First-principles data

According to DFT-r2SCAN, B7N3Sb2As2 [P1] has an optical absorption threshold at 10 per micron of 2.830 eV, an optical reflectance for 589 nm light of 30.43 %, a 589 nm refractive index of 3.460, an optical constant k at λ = 589 nm of 0.021, a 193 nm refractive index of 2.895 and an optical constant k at λ = 193 nm of 2.453. At the DFT-HSE06 level, Ga3In4As4Sb3 [R3m] (at 4 GPa) shows a theoretical bandgap of 0.79 eV. At the DFT-HSE06 level, Ta (tantalum) [Im-3m] shows an average volume per atom of 18.1 Å3/atom. As measured, Ta (Im-3m) has a volume of 18.01 Å³/atom (diffraction). According to CHGNet 0.3.0 (machine-learned potential), NaNCO [R3m] (at 8 GPa) (remark: without LO-TO splitting) has a top zone-centre optical mode of 2270 cm-1.